formula & symmetry & system & theory & V/N [Å3/atom] & experiment \\
\hline
Co3Sn3Si & Cm & +2% biaxial strain in the (001) plane & DFT (PBEsol) & 16.5 & - \\
rhombohedral Sb2Se3 & - & - & revPBE+D3 & 28.2 & Sb2Se3 (Pnma): volume = 26.92 Å³/atom (diffraction) \\
hcp Co & #194 & biaxially strained by -0.8% in the (0001) plane & DFT (r2SCAN) & 10.5 & unstrained Co (P63/mmc): volume = 11.07 Å³/atom (diffraction) \\
ScGaIn2N4 & #111 & - & DFT (PBEsol) & 14.1 & - \\
SbB7P8 & #187 & - & GFN1-xTB (tight binding) & 16.5 & - \\
MoSeS & #164 & - & PET-MAD-S 1.6+D3(BJ) (machine-learned potential) & 19.1 & - \\
SiSn & F-43m & at 2 GPa & GFN1-xTB (tight binding) & 26.6 & - \\
MgHgZnTe3 & P3m1 & - & SevenNet-l3i5 (machine-learned potential) & 27.0 & - \\